Simulation summary

Mg2Ga2Se3S2 [P-3m1] by HSE06 => calculated bandgap 1.55 eV
ZnOsSc₂ [Fm3̄m, No. 225] by r2SCAN+rVV10 => calculated bandgap 0.00 eV
Bi₂KCs₂Br₉ [P3̄m1, No. 164] by HSE06 => calculated bandgap 3.11 eV
Sn₁₅ZnPt₁₆Mg₃₂ [Fmm2, No. 42] by r2SCAN => calculated bandgap 0.00 eV
HgCu₂SiSe₂S₂ [C2, No. 5] by r2SCAN+rVV10 => calculated bandgap 0.46 eV
LaSbO [C2/m] by r2SCAN => calculated bandgap 0.00 eV
Mg₃Na₂I₈ [R3̄m, No. 166] by r2SCAN+rVV10 => calculated bandgap 3.78 eV
MgZn4O5 [P3m1] by HSE06 => calculated bandgap 2.71 eV [observed: Mg0.2Zn0.8O (wurtzite, P63mc): band gap 3.58 eV (film, 300 K, UV-Vis transmittance and reflectance)]
ZnCd₄S₅ [R3m, No. 160] by HSE06 => calculated bandgap 2.19 eV
cubic Ta₂N₃ by r2SCAN => calculated bandgap 0.00 eV
NbBaS₃ [P6₃/mmc, No. 194] by HSE06 => calculated bandgap 0.00 eV
Ge₃Te₂Se [P3m1, No. 156] by HSE06 => calculated bandgap 0.74 eV
GdWO4Cl [C2/m] by r2SCAN => calculated bandgap 3.69 eV
In₂O₅Te [P2₁/c, No. 14] by HSE06 => calculated bandgap 4.07 eV
Al₂Ag₂TeSe₃ [C2, No. 5] by r2SCAN+rVV10 => calculated bandgap 1.68 eV
Pd₅MnS [P4/mmm, No. 123] by HSE06 => calculated bandgap 0.00 eV
BaCaO₄ [P1̄, No. 2] by HSE06 => calculated bandgap 4.60 eV
TiGeO₄ [P4̄2₁m, No. 113] by an optimally tuned hybrid with spin-orbit coupling => calculated bandgap 3.63 eV
silver selenate [Fddd, No. 70] by G0W0 with spin-orbit coupling => calculated bandgap 2.33 eV
U2O5 [C2/c] by HSE06 => calculated bandgap 3.13 eV
Hf₇LiN₈ [Fm3̄m, No. 225] by r2SCAN => calculated bandgap 0.00 eV
Cd₂SiS₄ [I4̄2m, No. 121] by HSE06 => calculated bandgap 3.17 eV
M-type lutetium tantalate by HSE06 => calculated bandgap 5.75 eV
MgAl2S4 [P-3m1] by HSE06 => calculated bandgap 2.99 eV [observed: MgAl2S4 (Pnma): band gap 4.14 eV (single crystal, 300 K, optical energy gap)]
Sn₂Rb₂Te₃ [P2₁/c, No. 14] by an optimally tuned hybrid with spin-orbit coupling => calculated bandgap 1.82 eV
Be₂Si₂AsP₃ [C2, No. 5] by an optimally tuned hybrid with spin-orbit coupling => calculated bandgap 1.74 eV
Sc₂Ba₃O₆ [I4/mmm, No. 139], start: r²SCAN by GW (G₀W₀@r2SCAN) => calculated bandgap 3.80 eV
chalcopyrite copper aluminium diselenide by r2SCAN => calculated bandgap 1.50 eV [observed: band gap 2.65 eV (chalcopyrite, 110 K, direct)]
Al₁₅GaSb₁₆O₄₈ [R3, No. 146] by HSE06 => calculated bandgap 3.87 eV
rocksalt gallium(III) nitride by HSE06 => calculated bandgap 1.90 eV [observed: GaN (2H, P63mc): band gap 3.39 eV (direct)]
Al₄CoFe₃ [P4/mmm, No. 123] by PBEsol => calculated bandgap 0.00 eV
Al₃AgAs₂Te₂ [P4̄m2, No. 115] by DD-RSH-CAM with spin-orbit coupling => calculated bandgap 1.70 eV